Calculated properties

When clausthalite (lead selenide) is calculated with DFT-LDA, the average volume per atom is 27.0 Å3/atom. Experimentally, it has a volume of 28.67 Å³/atom (298 K, diffraction). We ran MACE-MPA-0 (machine-learned potential) on Al2 Lu1 O6 Y1 [P-3m1] and found that its average volume per atom is 11.7 Å3/atom. When C3 Mo2 Ti2 [R3m] is calculated with PET-OMat-S (machine-learned potential), the average volume per atom is 11.4 Å3/atom. When Mg1 Na1 O4 V1 [Cmcm] (+2% strain applied along the [001] axis) is calculated with PET-OMAD-S (machine-learned potential), the average volume per atom is 12.0 Å3/atom. When Ge1 O4 Zr1 [Pmn21] is calculated with DFT (PBEsol), the average volume per atom is 11.1 Å3/atom. When Ge1 O4 Zr1 (I41/a) is measured, the volume is 10.41 Å³/atom (diffraction). When ordered Sn0.75Si0.25O2 [Cmmm] (pressure: 15 GPa) is calculated with SevenNet-l3i5 (machine-learned potential), the average volume per atom is 10.6 Å3/atom. We ran DFT (PBE) on TiRh [P4/mmm] and found that its average volume per atom is 15.0 Å3/atom. Measurements on it find a volume of 14.60 Å³/atom (diffraction). We ran DFT (PBE) on Hf2 N2 S1 [P-3m1] and found that its average volume per atom is 14.5 Å3/atom. We ran SevenNet-l3i5 (machine-learned potential) on C1 Cr1 Nb1 [P3m1] and found that its average volume per atom is 12.3 Å3/atom. We ran DFT (PBE) on O7 Sc1 Ta1 Y2 [Cmmm] and found that its average volume per atom is 13.3 Å3/atom. When C1 Nb1 Ta1 [P3m1] ((11-20)-plane biaxial strain: +3%) is calculated with DFT-LDA, the average volume per atom is 14.1 Å3/atom. When ordered Zr0.5Ti0.5O2 [Cmmm] is calculated with PET-MAD-S 1.6 (machine-learned potential), the average volume per atom is 11.6 Å3/atom. When α-iron is calculated with r2SCAN meta-GGA, the average volume per atom is 11.7 Å3/atom. In the lab, Fe (Im-3m) shows a volume of 11.77 Å³/atom (300 K, diffraction). When 1T-titanium disulfide [P-3m1] is calculated with GFN1-xTB (tight binding) (remark: doubtful: it relaxed to a cell whose proportions differ from the given one's by over 8%), the average volume per atom is 17.3 Å3/atom. Experimentally, it has a volume of 18.96 Å³/atom (diffraction). When Ag2YTe2F [Cmmm] is calculated with DFT (PBE), the average volume per atom is 26.6 Å3/atom. We ran PET-OMat-S (machine-learned potential) on Pd1 Ru1 Si4 [R-3m] and found that its average volume per atom is 15.7 Å3/atom. We ran DFT (PBEsol) on Bi3 Sb1 [Pm] and found that its average volume per atom is 33.5 Å3/atom. We ran DFT-LDA on B1 lithium chloride ((110)-plane biaxial strain: +2%) and found that its average volume per atom is 15.7 Å3/atom. In experiments on unstrained LiCl (Fm-3m), the volume is 17.00 Å³/atom (diffraction). We ran DFT (PBEsol) on ST12 germanium and found that its average volume per atom is 20.7 Å3/atom. Experiment gives it a volume of 20.45 Å³/atom (diffraction). We ran DFT (PBEsol) on Nb1 Si4 Ti3 [Pmmm] and found that its average volume per atom is 14.5 Å3/atom. We ran DFT (PBE) on Ge4 Ni2 Pd1 Ru1 [Pm] ((001)-plane biaxial strain: -0.75%) and found that its average volume per atom is 14.9 Å3/atom. We ran MACE-MPA-0 (machine-learned potential) on ordered Si0.5Sn0.5 [P3m1] ((11-20)-plane biaxial strain: +1%) and found that its average volume per atom is 27.6 Å3/atom. We ran PET-OMat-S (machine-learned potential) on Se2 Te5 Zn7 [R3m] and found that its average volume per atom is 27.9 Å3/atom. We ran DFT (PBEsol) on ordered TiSi0.5Ge0.5 [C2/m] and found that its average volume per atom is 14.9 Å3/atom.